DFT results

According to LDA, NiAs-type MoN (P63/mmc) (remark: doubtful: it includes the strain energy of another functional's geometry) has a formation energy from the elements of -0.8 eV/atom. As measured, MoN (phase not stated) has a formation enthalpy of -17 kcal/mol.
According to PBE, InGaAsSb (P3m1) has a lattice parameter a of 4.371 Å, a c lattice constant of 7.264 Å, a crystal density of 5.267 g/cm3, a mean nearest-neighbor separation of 2.656 Å, a minimum distance from As to its nearest neighbors of 2.623 Å and a longest As bond length in the first coordination shell of 2.679 Å.
At the r2SCAN+rVV10 level, CdSn3O4 (P4mm) shows a computed band-gap energy of 0.5 eV.
According to GFN1-xTB (tight binding), In5P4Sb (I-4) has an elastic modulus C44 of 26.67 GPa, a Poisson's ratio (Voigt–Reuss–Hill average) of 0.355, a Vickers hardness predicted by an empirical model of 3.074 GPa, a longitudinal wave velocity of the polycrystalline aggregate of 4.295 km s⁻¹, a shear sound speed (polycrystalline) of 2.038 km s⁻¹ and an elastic Debye temperature θD of 225.4 K.
At the PBE level, ZrNbN2 (P4/mmm) shows an average DOS within approximately ±0.4 eV of the Fermi level of 0.425 states/eV per atom.
At the HSE06 level, GaAlNP (P3m1) (-1% biaxial strain in the (10-10) plane) (remark: doubtful: the step to a band edge, which was taken from another method's bands, may not hold here) shows a computed band-gap energy of 0.0 eV.
According to PBE, PbMgI4 (R-3m) has an electron band mass of 0.72 m₀.
According to PBE, InBP2 (P3m1) (on the lattice of GaBP2) has an average DOS within approximately ±0.2 eV of the Fermi level of 0.164 states/eV per atom and an average vF of 3.419 10⁵ m/s.
According to PBE, ZnPtF6 (R-3) (on the lattice of NiPtF6) has an elastic modulus C33 of 87.30 GPa and an elastic modulus C44 of 39.94 GPa.
At the PBEsol level, InNaO (P4/mmm) shows a V/N of 17 A^3/atom.
At the PBEsol level, TiSiC2 (P3m1) shows a formation energy from the elements of -0.1 eV/atom.
At the r²SCAN level, Ag2CuSn (P-6m2) (at 4 GPa) shows a computed band-gap energy of 0.0 eV.
According to r²SCAN, ScFeBC (P4mm) has a computed band-gap energy of 0.0 eV.
According to PBE, SiO2 (Fd-3m) (at 1.5 GPa) has a V/N of 17 A^3/atom. Measurements on SiO2 (Fd-3m) at ambient pressure find a volume of 15.04 Å³/atom (diffraction).
According to LDA, Zr3SiO8 (Amm2) (remark: doubtful) has a direction-averaged hole mass mh (harmonic mean) of 2.078 m₀.
According to MACE-MPA-0 (machine-learned potential), Ag2ClI (R-3m) (remark: without LO-TO splitting) has a highest Γ-point phonon frequency of 143 1/cm.